- Hg2Cd4S3Se3 in No. 156: PBE lattice constant a 4.308 Å, lattice constant c 21.09 Å
- Mo3Sn intermetallic in No. 194, (0001) surface plane, 7.0 Å film: PBEsol work function 4.60 eV
- CoFe intermetallic in No. 65, (010) surface plane, 16.2 Å film: PBE net moment 2.23 μB per atom
- α-GeSe, two-dimensional (2D) nanosheet, 1 layer: PET-OMat-S (machine-learned potential) (remark: doubtful: it includes the strain energy of another functional's geometry) energy of formation -0.21 eV per atom
- Si2C3 in No. 12, (001) surface plane, 12.7 Å film: LDA work function 5.39 eV
- titanium palladium silicide (TiPdSi2) in No. 31, (010) surface plane, 11.4 Å film: PBEsol density of states within about 0.2 eV of the Fermi level 0.579 states/eV per atom
- scandium indium nitride (Sc3InN4) in No. 123: vdW-DF-cx computed widest gap near the Fermi level 0.275 eV, computed gap between filled and empty levels 0.275 eV
- zincblende SiGe in No. 216: HSE06 (remark: doubtful: it includes the strain energy of another functional's geometry) energy of mixing from Si and Ge in the Fd-3m structure 41.41 meV/atom
- Ti2PtZn intermetallic in No. 99, (110) surface plane, 9.1 Å film: LDA work function 4.61 eV
- indium antimonide (InSb) in No. 129: PBE+D3(BJ) volume 27.6 Å³ per atom [measured: InSb (F-43m): volume 33.98 Å³/atom (diffraction)]
- Mo4S4SeTe3 in No. 6, neutral Se antisite on the Te site (site 3 of 3), 24-atom cell, from the pure elements: r2SCAN+D3(BJ) defect formation energy -0.69 eV
- MoW2GeSi5 in No. 8, (010) surface plane, 4.6 Å film: PBEsol work function 4.57 eV
- TaWSe2Te2 in No. 156, substitutional Bi on the Se site (next to 3 W), 1 in 8: LDA (remark: doubtful) density of states within about 0.4 eV of the Fermi level 0.532 states/eV per atom
- Hg2SeTe in No. 156: PBE volume 33.7 Å³ per atom
- SnNbS2Se2 in No. 8: PBE+D3(BJ) density of states within about 0.2 eV of the Fermi level 0.396 states/eV per atom
- barium aluminum silicide (BaAl2Si2) in No. 62, (010) surface plane, 4.3 Å film: WC (remark: doubtful: it includes the strain energy of another functional's geometry) surface energy 0.94 J/m²
- α-MnTe in No. 194, (10-10) surface plane, 7.3 Å film: PBE (remark: not the ground state) mean distance to the nearest neighbour 2.758 Å, distance between the film's outermost nuclei 6.133 Å, shortest distance between two atoms 2.687 Å
- TiTaAl2 intermetallic in No. 10, substitutional Sn on the Al site (next to 6 Al, 2 Ta and 4 Ti), 1 in 18: PBE density of states within about 0.4 eV of the Fermi level 0.871 states/eV per atom
- Mo2S3Se in P3m1, P substituting for S (site 1 of 3), 8.33% P: PBE+D3(BJ) lattice constant a 3.192 Å, lattice constant c 11.99 Å, mean distance from the doped site to its 3 nearest neighbours 2.416 Å, change in volume per atom -1.185 %
- α-Co, (10-10) surface plane, 6.5 Å film: PBEsol density of states within about 0.2 eV of the Fermi level 0.994 states/eV per atom, spin polarisation near the Fermi level -69.61 %, largest spin moment on one atom 1.800 μB
- delta-GaSe, two-dimensional (2D) nanosheet, 2 layers: SCAN electron affinity 3.86 eV [measured: GaSe (phase not stated): electron affinity 3.35 eV]
- SnSiO4 in No. 20: RPBE computed band gap 3.26 eV
- magnesium cadmium oxide (MgCd3O4) in No. 38, (010) surface plane, 12.9 Å film: HSE06 computed band gap 1.69 eV
- Mg14SiBi in No. 38, neutral vacancy on the Mg sublattice (site 6 of 7), 32-atom cell: PBE density of states within about 0.4 eV of the Fermi level 0.446 states/eV per atom